crystal & space group & system & method & result & lab value \\
\hline
hexagonal Mn5Si3 & - & (11-22) slab & r²SCAN & workfunction 4.27 eV & - \\
ZrLi2S3 & C2/m, no. 12 & - & r²SCAN & incompressibility 51 GPa & - \\
Zn4TeSe3 & R3m, no. 160 & - & the RPA on the bulk modulus (on r²SCAN's orbitals) & bulk modulus K calculated within the RPA 61 GPa & - \\
Zn3(AsO4)2·4H2O & P-1, no. 2 & - & r²SCAN+rVV10 & mean atomic volume 9.5 Å^3/atom & - \\
AlSiO3 & P-31m, no. 162 & - & PBE0 & formation energy from the elements -2.83 eV per atom & - \\
TiLiO2 & I41/amd, no. 141 & - & r²SCAN & density ρ 4.18 g cm⁻³; energy relative to competing phases -18 meV/atom; atomization energy per atom 5.86 eV per atom; electronic density of states at the Fermi level N(EF) 0.26 per eV per atom & TiLiO2 (Fm-3m): density 3.8 g/cm³ (powder, cubic, disordered Li and Ti) \\
gehlenite C2AS & - & - & r²SCAN & magnetization M 0.00 μB/atom & - \\
B20 osmium monosilicide & - & - & AFQMC on the volume (with the RPA's size correction) & bulk modulus from auxiliary-field quantum Monte Carlo 228.5 GPa; AFQMC atomic volume 13.51 Å^3/atom; relative AFQMC correction to the equilibrium volume 0.4 % & volume 13.22 Å³/atom (diffraction) \\
Li3Ho5S8 & R-3m & - & r²SCAN & density ρ 5.71 g cm⁻³; energy relative to competing phases 6 meV/atom; electronic density of states at the Fermi level N(EF) 0.20 per eV per atom & - \\
AuLiS & Fddd, no. 70 & (010) slab & r²SCAN & E_surf 0.47 J m-2 & - \\
orthorhombic magnesium germanium nitride & - & (100) slab & r²SCAN & E_surf 1.84 J m-2 & - \\
Co8Fe & I4/mmm, no. 139 & (110) slab & r²SCAN & E_surf 2.44 J m-2 & - \\
Sn2Zn2SbP3 & C2, no. 5 & - & HSE06 & calculated smallest direct band-gap energy Eg,dir 1.06 eV & - \\
ZnCd3Te4 & I-42m, no. 121 & - & HSE06+D3 & calculated Eg 1.83 eV & - \\
Pb6Zn3Ca2 & Cmcm, no. 63 & (130) slab & r²SCAN & workfunction 3.89 eV & - \\
Sc2Se2S & C2/m, no. 12 & - & the RPA on a reaction (on r²SCAN's orbitals) & RPA energy release (−ΔE) for the O2 uptake reaction 6.69 eV per molecule & - \\
Ni2Mo3O8 & P63mc & - & r²SCAN+U & density ρ 6.23 g cm⁻³; energy relative to competing phases 127 meV/atom & - \\
CoNb4Si & P4/mcc, no. 124 & (332) slab, no spin & r²SCAN & E_surf 2.63 J m-2 & - \\
rock-salt thorium mononitride & Fm-3m, no. 225 & (311) slab & r²SCAN & E_surf 1.54 J m-2 & - \\
VTi2O5 & C2/c, no. 15 & - & r²SCAN+U & magnetization M 0.00 μB/atom & - \\
Ca2BiO6As & Cmc21, no. 36 & - & r²SCANh & magnetization M 0.00 μB/atom & - \\
rubidium superoxide & Immm, no. 71 & - & r²SCAN & calculated band gap volume deformation potential 1.32 eV; pressure derivative of the band gap -56.9 meV per GPa; calculated hydrostatic deformation potential of the lowest direct gap (dE_g^dir/dlnV) 0.46 eV; magnetic moment enhancement for a volume increase of 1% 0.04 % & - \\
Cd4TeS3 & Pmn21, no. 31 & (010) slab & r²SCAN+rVV10 & E_surf 0.44 J m-2 & - \\
Co3Se4 & C2/m & - & rev-vdW-DF2 & magnetization M 0.00 μB/atom & - \\
V2GaO5 & P-1, no. 2 & - & r²SCAN+U & calculated smallest direct band-gap energy Eg,dir 0.12 eV & - \\
MgTi4N5 & Immm & - & PBEsol+DMFT at 600 K & magnetic-ion character at the poorer band edge in DMFT, set to 0 if gapless or if a wide band determines the gap 0.00 % & - \\
MgBa2Te3 & Pnma, no. 62 & - & SCAN & calculated smallest direct band-gap energy Eg,dir 1.94 eV & - \\
θ-TaN & P-6m2 & - & r²SCAN & rigidity modulus 258 GPa; Young's modulus of elasticity 625 GPa & TaN (hexagonal): Young's modulus 590 GPa \\
GeSi7 & P-43m, no. 215 & - & r²SCAN, under hydrostatic pressure & hydrostatic bulk modulus 94 GPa & - \\
barium hexaselenohypodiphosphate & P21/c, no. 14 & - & r²SCAN & incompressibility 25 GPa & - \\
Li2BiTe3 & P-1 & - & the RPA on the volume (on r²SCAN's orbitals) & RPA atomic volume 29.76 Å^3/atom & - \\
Co7Hf2 & Fmmm, no. 69 & (100) slab & r²SCAN & workfunction 4.16 eV & - \\